Simulation summary

The point defect Fe_Ga (site 1 of 4) in monoclinic ordered In0.5Ga0.5S0.125Se0.875 in Cm (1 in 8) was studied in r2SCAN+D3(BJ), where its unit cell dimension a equals 33.25 angstrom, its unit cell dimension b equals 3.880 angstrom, its lattice parameter c equals 6.739 angstrom, its average bond length at the dopant site (4 nearest neighbors) equals 2.495 angstrom and its volumetric strain based on volume per atom equals -0.127 %.

Cd substituting for Zn in chalcopyrite ZnSiAs2 in I-42d (1 in 8) was studied in DFT (r2SCAN), where its unit cell dimension a equals 5.646 angstrom, its lattice parameter c equals 10.93 angstrom, its average bond length at the dopant site (4 nearest neighbors) equals 2.584 angstrom and its volumetric strain based on volume per atom equals 1.472 %.

A neutral Ca-on-In antisite (6-fold site) in CaPd6In6 in C2/m (26-atom cell, from the pure elements) was studied in DFT (r2SCAN), where its formation enthalpy equals 0.19 eV.

The neutral point defect N_i in monoclinic Fe6Co4PdNi in P2/m (24-atom cell) was studied in hybrid DFT (HSE06), where its total magnetization of the cell equals 55.29 μB and its largest local magnetic moment (spin contribution) equals 3.382 μB.

triclinic ordered Zr0.5Ti0.5TaSnTe6 in P1 was studied in rVV10, where its formation energy per atom equals -0.36 eV per atom.

Within rVV10, a freestanding sheet of 4Ha-TaSe2 (1 layer) is found to have a cleavage energy of 0.46 J/m^2.

Within DFT (r2SCAN), the (0 1 0) face of monoclinic Sr2Ag2ZrS5 in C2/m (5.8 Å film) is found to have a CBM depth below vacuum of 4.43 eV.

The (11-20) face of hexagonal PtPd in P-6m2 (4.1 Å film) was studied in r2SCAN+SOC, where its E_vac − E_F equals 4.95 eV.

Within MACE-MPA-0 (machine-learned potential), orthorhombic Mg6In2Ga in Immm is found to have a polycrystalline shear wave velocity of 1.864 km/s and a Debye temperature (elastic) of 221.2 K.

The point defect P_Se (6-fold site) in monoclinic Y4Se3O2 in C2/m (1 in 9) was studied in hybrid DFT (HSE06), where its substitution energy equals -0.32 eV.

Within hybrid DFT (HSE06), Ga substituting for Al in Ti2Cu3Al in P63/mmc (1 in 6) is found to have a substitution energy of -0.04 eV.

Within DFT (r2SCAN), the (1 1 0) face of tetragonal RuCuGa2 in P4/mmm (6.6 Å film) is found to have an electronic density of states near the Fermi level (within about 0.2 eV) of 0.392 states/eV per atom.

Within rVV10, the point defect Br_I (5-fold site) in monoclinic KSnFI2 in P2_1/m (1 in 12) is found to have a substitution energy of -0.33 eV.

Within DFT (LDA), Lu substituting for Sc in a sheet of ScOBr (1 in 8) is found to have a calculated largest E_g near the Fermi energy of 3.152 eV and a calculated gap between the highest occupied and lowest unoccupied levels of 3.152 eV.

trigonal FrLi3S2 in P-3m1 was studied in PET-MAD-S 1.6 (machine-learned potential) (remark: doubtful: it relaxed to a cell whose proportions differ from the given one's by over 8%), where its volume equals 33.4 Å^3/atom.

The (0 1 0) face of monoclinic K5AuCl4 in C2/m (8.9 Å film) was studied in hybrid DFT (HSE06), where its surface energy equals 0.23 J/m^2.

The point defect Co_Pd (next to 2 Au and 10 Pd) in cubic Pd7Au in Fm-3m (14.3% Co) was studied in r2SCAN-L (remark: doubtful), where its spin polarization P close to the Fermi level equals -31.91 % and its total magnetization of the cell equals 4.008 μB.

tetragonal CaRhPtGa2 in P4/nmm was studied in r2SCAN+rVV10 (remark: doubtful), where its electronic density of states near the Fermi level (within about 0.2 eV) equals 0.339 states/eV per atom.

orthorhombic MgZn2S2Se in Imm2 was studied in hybrid DFT (HSE06), where its calculated largest E_g near the Fermi energy equals 3.214 eV and its calculated gap between the highest occupied and lowest unoccupied levels equals 3.214 eV.

Within PBEsol+DMFT, W2Mo2S3Te5 in P3m1 is found to have a maximum long-time d-shell magnetic moment in the paramagnetic phase of 0.072 μB and a largest instantaneous d-electron local moment of 1.774 μB.

Within r2SCAN-L, Pb substituting for Ge (next to 6 Pd and 3 Ti) in TiPdGe in P-62m (16.7% Pb) (remark: doubtful: the average over energy may be far from the value at the Fermi level itself, and can even change the other way) is found to have an electronic density of states near the Fermi level (within about 0.4 eV) of 0.649 states/eV per atom.

A sheet of GeSiS3 in P21/c (1 layer) was studied in hybrid DFT (HSE06), where its CBM depth below vacuum equals 3.08 eV.

Within DFT (LDA), the point defect Cl_Te (site 3 of 3) in α-GaTe (1 in 18) (remark: doubtful: it includes the strain energy of another functional's geometry) is found to have a substitution energy of 0.07 eV.

trigonal MgLaAu2Zn2 in P-3m1 was studied in PET-MAD-S 1.6 (machine-learned potential), where its volume equals 20.3 Å^3/atom.

The neutral point defect N_C in orthorhombic Nb3CN2 in Cmc2_1 (24-atom cell, from the pure elements) was studied in vdW-DF3-opt1 (remark: doubtful: it includes the strain energy of another functional's geometry), where its formation enthalpy equals -1.63 eV.

Within r2SCAN+rVV10, the (1 0 0) face of tetragonal ZrPd3 in I4/mmm (5.9 Å film) is found to have an electronic density of states near the Fermi level (within about 0.2 eV) of 0.684 states/eV per atom.

A freestanding sheet of rhombohedral ZrSe2 in R-3m (3 layers) was studied in HSE06+D3, where its cleavage energy equals 0.24 J/m^2.

Within DFT-PBEsol, C40 TaSi2 in P6422 is found to have an electronic density of states near the Fermi level (within about 0.4 eV) of 0.301 states/eV per atom, an arithmetic mean of the Voigt and Reuss shear moduli of 149.8 GPa, a VRH-averaged elastic modulus E of 358.7 GPa, an elastic stiffness coefficient c11 of 380.1 GPa, an elastic stiffness coefficient c12 of 87.55 GPa and an elastic stiffness coefficient c13 of 91.22 GPa. Experiment gives it a shear modulus of 151 GPa (295 K, resonant ultrasound spectroscopy), a Young's modulus of 337 GPa (293 K), a C11 of 375.3 GPa (resonant ultrasound spectroscopy), a C12 of 78.4 GPa (resonant ultrasound spectroscopy) and a C13 of 90.1 GPa (resonant ultrasound spectroscopy).

The point defect Ru_Mg in cubic Mg3N2 in Ia-3 (1 in 24) was studied in hybrid DFT (HSE06), where its substitution energy equals 4.17 eV.

monoclinic V3Se2S2 in Cm was studied in MACE-MPA-0 (machine-learned potential), where its arithmetic mean of the Voigt and Reuss shear moduli equals 52.70 GPa, its VRH-averaged elastic modulus E equals 125.2 GPa, its highest zone-center phonon frequency of the computed cell equals 328.8 cm^-1, its E_mix (ref. V3Se4 and V3S4, both C2/m) equals 24.28 meV atom⁻¹, its isotropic Poisson ratio (VRH) equals 0.187 and its polycrystalline P-wave velocity equals 5.087 km/s.

A neutral F vacancy (site 2 of 3) in Sc2InF7 in Cmmm (30-atom cell) was studied in hybrid DFT (HSE06), where its calculated largest E_g near the Fermi energy equals 2.178 eV, its calculated gap between the highest occupied and lowest unoccupied levels equals 1.553 eV, its total magnetization of the cell equals 1 μB and its largest local magnetic moment (spin contribution) equals 0.090 μB.

RuCo5Ni in R3m was studied in DFT (r2SCAN), where its volume equals 11.4 Å^3/atom.